Compound	Symmetry	Method	Formation enthalpy [eV/atom]	experiment
WP₂O₇	P2₁/c	r²SCAN	-2.17	-
Na2AgInF7	Imma	r²SCAN	-2.44	-
CaSO₄ (calcium sulphate)	I4₁/a	r²SCAN	-2.34	CaSO4 (Cmcm): formation enthalpy = -1432.7 kJ/mol, or -2.4748 eV/atom (298 K)
Na₄SiSe₄	Pnma	r2SCANh	-1.16	-
Rb₃CoO₃Br	P6₃/m	r2SCAN+U	-1.51	-
perovskite lanthanum lutetium oxide	-	r²SCAN	-3.78	-
BiNi₃O₆	C2/m	r2SCAN+rVV10	-1.10	-
Cs₂MnFe₂Se₄	Ibam	r²SCAN	-0.99	-
La₂Os₂S	P6₃/mmc	r2SCAN+rVV10	-0.98	-
rhombohedral nickel subsulphide	-	PBE	-0.37	formation enthalpy = -210 kJ/mol
RbCaSb	P-6m2	r2SCAN+rVV10	-0.72	-
Cs2InH3	P63mc	r²SCAN	-0.25	-
K₂LiFeO₄	C2	r²SCAN	-1.67	-
CaLaCu	P2₁/m	r²SCAN	-0.05	-
BeFeAlO4	Imma	r2SCAN+U	-2.56	-
CrF3	R-3c	r2SCAN+U+rVV10	-3.04	formation enthalpy = -1147 kJ/mol (298.15 K, critical assessment of measured equilibria)